First-principles data

[DFT-PBEsol] GaAlB2N4 (Amm2), -1.5% biaxial strain in the (001) plane: computed Eg (direct) = 3.242 eV
[DFT-HSE06] magnesium cadmium tungsten oxide (MgCd₂WO₆) (R3), pressure: 2.5 GPa: computed Eg (direct) = 4.151 eV
[r²SCAN+rVV10] GaSnIO₆ (P312): computed Eg (direct) = 1.405 eV
[DD-RSH-CAM] ordered Ge₀.₅Si₀.₅C (P6̄m2), pressure: 1.5 GPa: computed Eg (direct) = 2.352 eV
[SCAN] Si5Sn (I-4m2): computed Eg (direct) = 0.526 eV
[GAM] In2Al2PSb3 (P-4m2): computed Eg (direct) = 0.216 eV
[M11-L] lithium strontium copper oxide (LiSr₂CuO₄) (P4/mmm): computed Eg (direct) = 1.553 eV
[GW (G0W0 from r²SCAN)] barium calcium cadmium arsenide (BaCaCdAs₂) (Cmc2₁): computed Eg (direct) = 1.335 eV
[DD-r²SCANH] Ag₂Au₂SnPbO₄ (C2): computed Eg (direct) = 1.994 eV
[DFT-HSE06] ordered Cd₀.₅Zn₀.₅SnO₃ (R3), in the CoZnSn₂O₆ lattice: computed Eg (direct) = 3.504 eV
[DFT-HSE06] wolframite-type indium vanadate (P2/c), +1.5% biaxial strain parallel to (001): computed Eg (direct) = 3.031 eV
[rVV10] nitrous oxide (Pnma), pressure: 1 GPa: computed Eg (direct) = 5.582 eV
[DSH] Sc₂Te₂Se (Cc), [010], [001] shear strain component = +3%: computed Eg (direct) = 1.538 eV
[SCAN] ordered ZnW₀.₅Mo₀.₅N₂ (P6̄m2): computed Eg (direct) = 1.683 eV
[DFT (LDA)] CdAgGaSe2S (P1), on the lattice of MgAgGaSe2S (remark: doubtful: the gap is so narrow that the bands may be crossed or inverted): computed Eg (direct) = 0.019 eV
[DFT-HSE06] Na2CdSnSe4 (I-4), on the lattice of Na2CdSnS4: computed Eg (direct) = 2.558 eV
[DFT-HSE06] Ga2AlP3 (I-4m2), +2% biaxial strain in the (001) plane: computed Eg (direct) = 2.222 eV
[evGW0@r²SCAN] 3R-MoTe2 (R3m): computed Eg (direct) = 1.540 eV [expt.: MoTe2 (P63/mmc): smallest direct gap 1.03 eV (room-temperature photoluminescence)]
[DFT-r2SCAN] ordered Sn₀.₅Ge₀.₅S₀.₇₅Se₀.₂₅ (Cm) (remark: doubtful: it relaxed to a cell whose proportions differ from the given one's by over 8%): computed Eg (direct) = 0.411 eV
[vdW-DF2] magnesium germanium nitride (Cm): computed Eg (direct) = 1.032 eV [expt.: MgGeN2 (Pna21): band gap 4.28 eV (film, optical transmittance)]
[DFT-HSE06] rhombohedral LaGaO3 (R-3c), at 5 GPa: computed Eg (direct) = 5.952 eV [expt.: LaGaO3 (orthorhombic perovskite, Pnma) at ambient pressure: band gap 4.4 eV]
[DFT-PBEsol] copper cadmium aluminum selenide (CuCd₂AlSe₄) (I4̄2m): computed Eg (direct) = 0.513 eV
[DD-r²SCANH] zinc hafnium nitride (ZnHfN₂) (I4̄2d): computed Eg (direct) = 4.096 eV
[DFT-HSE06] KNa₂PO₃S (Cm), -1.5% biaxial strain parallel to (001): computed Eg (direct) = 5.783 eV